{"formula": "GeSc2Se2Te2", "case": "sheet", "xc": "RPBE", "remark": "doubtful", "work function [eV]": 4.32}
{"formula": "Mg2ZnO3", "sg": "#164", "case": "biaxially strained by +1% in the (0001) plane", "xc": "PBE+D3(BJ)", "volume [Å³ per atom]": 9.7}
{"formula": "AlSc2N3", "sg": "P-3m1", "xc": "DFT (r2SCAN)", "bulk modulus [GPa]": 228}
{"formula": "ZrRuC", "sg": "P-62m", "case": "+2.4% biaxial strain in the (11-20) plane", "xc": "DFT (PBEsol)", "density of states within about 0.2 eV of the Fermi level [states/eV per atom]": 0.480}
{"formula": "WMo3S5Se3", "sg": "#8", "xc": "PBE+D3(BJ)", "hole mass (harmonic mean over directions) [m_e]": 0.775}
{"formula": "TiW", "sg": "#123", "xc": "MACE-MPA-0 (machine-learned potential)", "formation energy [eV per atom]": 0.17}
{"formula": "wurtzite AlAs", "sg": "P63mc", "xc": "DFT (PBEsol)", "volume [Å³ per atom]": 23.0, "experiment": "AlAs (F-43m): volume 22.67 Å³/atom (diffraction)"}
{"formula": "Hf4ZrC5", "sg": "#166", "xc": "DFT (PBEsol)", "volume [Å³ per atom]": 12.3}
{"formula": "Ba2PbSnO6", "sg": "#123", "xc": "rSCAN", "remark": "doubtful: it includes the strain energy of another functional's geometry", "formation energy [eV per atom]": -2.24}
{"formula": "WTiO4", "sg": "Cmmm", "case": "+3% biaxial strain in the (010) plane", "xc": "MACE-MPA-0 (machine-learned potential)", "remark": "doubtful: it relaxed to a cell whose proportions differ from the given one's by over 8%", "volume [Å³ per atom]": 12.0}
{"formula": "NaNi4Sb12", "sg": "#204", "xc": "DFT (r2SCAN)", "density [g/cm³]": 7.229, "mean distance to the nearest neighbour [Å]": 2.638, "lattice constant a [Å]": 9.243, "mean distance from the Ni site to its 6 nearest neighbours [Å]": 2.587}
{"formula": "WTiTe4", "case": "2D form", "xc": "MACE-MPA-0 (machine-learned potential)", "formation energy [eV per atom]": -0.35}
{"formula": "L21 TaRu2Al", "case": "at p = 10 GPa", "xc": "DFT (PBE)", "density of states within about 0.2 eV of the Fermi level [states/eV per atom]": 0.035}
{"formula": "Mg2CdSe2S", "sg": "Cmc21", "xc": "HSE06@PBE", "calculated band gap [eV]": 3.04}
{"formula": "SrMg2Bi2", "sg": "#164", "xc": "DFT (LDA)", "volume [Å³ per atom]": 30.6}
{"formula": "KAgGeF6", "sg": "#216", "xc": "PBE+D3(BJ)", "mean electron effective mass [electron masses]": 0.51}
{"formula": "rock-salt magnesium monosulfide", "sg": "#225", "xc": "DFT (r2SCAN)", "calculated band gap [eV]": 3.49}
{"formula": "tetragonal silver indium disulfide", "case": "biaxially strained by -2% in the (110) plane", "xc": "DFT (PBEsol)", "remark": "without LO-TO splitting", "highest zone-center phonon frequency [cm⁻¹]": 320}
{"formula": "BaNiSe2", "sg": "#166", "case": "biaxially strained by +1% in the (0001) plane", "xc": "DFT (PBEsol)", "strain normal to the (0001) plane [%]": -1.015}
{"formula": "lanthanum yttriate (LaYO3)", "sg": "#156", "case": "uniaxial strain ∥ [0001]: -1%", "xc": "MACE-MPA-0 (machine-learned potential)", "volume [Å³ per atom]": 15.1}
{"formula": "Sc3InAlN5", "sg": "#160", "case": "biaxially strained by +3.6% in the (0001) plane", "xc": "PET-OMat-S (machine-learned potential)", "volume [Å³ per atom]": 11.8}
{"formula": "PtNi6", "sg": "#12", "case": "without spin polarization", "xc": "AM05", "remark": "doubtful", "density of states within about 0.4 eV of the Fermi level [states/eV per atom]": 2.027}
{"formula": "HoEr2CoGe3", "sg": "#12", "xc": "DFT (PBE)", "formation energy [eV per atom]": -0.79}
{"formula": "CoNiGeSi", "sg": "#4", "case": "biaxially strained by -0.8% in the (001) plane", "xc": "DFT (PBE)", "longest distance from Ni to its first shell of neighbours [Å]": 2.925, "strain normal to the (001) plane [%]": 0.913}
{"formula": "HfTiSi2", "sg": "#11", "case": "biaxially strained by -1.6% in the (001) plane", "xc": "DFT (PBEsol)", "density of states within about 0.2 eV of the Fermi level [states/eV per atom]": 0.278, "energy relative to the unstrained cell [meV/atom]": 7.697, "mean in-plane stress, positive in tension [GPa]": -4.786}
{"formula": "h-boron nitride", "sg": "#194", "xc": "rev-vdW-DF2", "remark": "doubtful", "hole mass (harmonic mean over directions) [m_e]": 0.934}
{"formula": "BaSrZr2O6", "sg": "P4/mmm", "case": "+1% biaxial strain in the (001) plane", "xc": "DFT (r2SCAN)", "calculated smallest direct gap [eV]": 3.998}
{"formula": "GaNbC2", "sg": "#186", "xc": "DFT (PBE)", "lowest optical phonon at the zone centre (negative if imaginary) [cm⁻¹]": 88.11}
{"formula": "Mn2AuZn", "sg": "#123", "case": "uniaxial strain ∥ [001]: -2.25%", "xc": "DFT (PBE)", "net magnetic moment [μB per atom]": 0.00}
{"formula": "PtBi4", "sg": "#125", "xc": "MACE-MPA-0 (machine-learned potential)", "formation energy [eV per atom]": -0.14}
{"formula": "Nb2Ru3", "sg": "#166", "xc": "DFT (PBE)", "density [g/cm³]": 10.48, "mean distance to the nearest neighbour [Å]": 2.751, "lattice constant a [Å]": 2.807, "lattice constant c [Å]": 34.08, "mean distance from the Nb site to its 12 nearest neighbours [Å]": 2.812}
{"formula": "AlBP2", "sg": "#6", "xc": "DFT (PBE)", "volume [Å³ per atom]": 16.2}